| Crystal | Space group | System | Functional | Remark | Result | observed |
|---|---|---|---|---|---|---|
| SnGeSi2O8 | Immm | uniaxially strained by -1% along [100] | GGA-PBEsol | - | directionally averaged hole effective mass (harmonic mean) 1.316 mₑ; elastic strain energy 1.358 meV/atom; uniaxial stress (tension positive) -4.487 GPa | - |
| trigonal Se | P3221 | +2.25% shear strain between [1-100] and [0001] | r2SCAN+D3(BJ) | doubtful: it relaxed to a cell whose proportions differ from the given one's by over 8% | electron effective mass 0.22 mₑ | - |
| Y2ZrO5 | Pnma | uniaxially strained by +1% along [001] | GGA-PBEsol | - | cell parameter a 10.57 Å; b-axis lattice constant 3.690 Å; cell length c 11.54 Å; mass density 5.151 g/cm³; ⟨dNN⟩ 2.118 Å; smallest first-neighbour distance of oxygen 1.955 Å | - |
| AuCu3Sn4 | C2/m | -0.8% (001) biaxial strain | CHGNet 0.3.0 (machine-learned potential) | - | elastic strain energy 0.423 meV/atom; mean biaxial stress (tension positive) -0.392 GPa | - |
| Al2SeS | - | sheet | GGA-PBEsol | without LO-TO splitting | maximum zone-center phonon frequency (no LO-TO splitting) 475 cm^-1 | - |
| Ag2VO2F | P-1 | - | PBE+U | - | largest single-site spin moment (m_max) 1.880 μB | - |
| WMo | Cmmm | - | AM05 | - | E_f -0.01 eV atom⁻¹ | - |
| β-manganese dioxide | - | - | GGA-PBEsol | - | cell parameter a 4.376 Å; cell length c 2.831 Å; mass density 5.325 g/cm³; ⟨dNN⟩ 1.867 Å | a = 4.396, c = 2.871 Å (β, rutile type), density 5.026 g/cm³ (pyrolusite, given as specific gravity) |
| Mo3Re7 | P3m1 | P = 5 GPa | GGA-PBEsol | - | N(E) within ~0.2 eV of EF 0.972 states/eV per atom | - |
| anatase hafnium oxide | - | -0.5% (001) biaxial strain | MACE-MPA-0+D3(BJ) (machine-learned potential) | without LO-TO splitting | maximum zone-center phonon frequency (no LO-TO splitting) 593 cm^-1 | unstrained HfO2 (P21/c): highest zone-centre phonon 773 cm⁻¹ (Raman scattering) |
| Pb2SSe | - | sheet, uniaxial strain of +2% in the sheet plane, transverse to the shortest primitive vector, no Poisson relaxation | GGA-PBEsol | doubtful | elastic strain energy 2.623 meV/atom; uniaxial stress (tension positive) 0.883 N/m | - |
| ZnB12C2 | R-3m | - | PET-OMAD-S (machine-learned potential) | - | bulk elastic modulus 198 GPa | - |
| BaSc2SnO6 | R32 | - | rigid-ion Morse (force field) | - | lowest ω_opt(Γ) (< 0 if imaginary) -179.5 cm^-1 | - |
| HfN | Fm-3m | on the lattice of TiN | MACE-MPA-0 (machine-learned potential) | - | Voigt–Reuss–Hill shear modulus 227.2 GPa; Young's modulus E in the Hill approximation 602.4 GPa; single-crystal elastic constant C11 1151 GPa; single-crystal elastic constant C12 288.0 GPa; single-crystal elastic constant C44 143.4 GPa; Poisson's ratio (Hill) 0.326 | unstrained HfN (cubic, Fm-3m): shear modulus 202 GPa, Poisson's ratio 0.25; unstrained HfN (fcc, Fm-3m): Young's modulus 530 GPa |
| GeSiO4 | Cmmm | uniaxially strained by -1% along [001] | GGA-PBE | - | calculated Eg 3.06 eV | - |
| strontium hydride fluoride (SrHF) | F-43m | - | GGA-PBEsol | doubtful | electron effective mass 2.86 mₑ | - |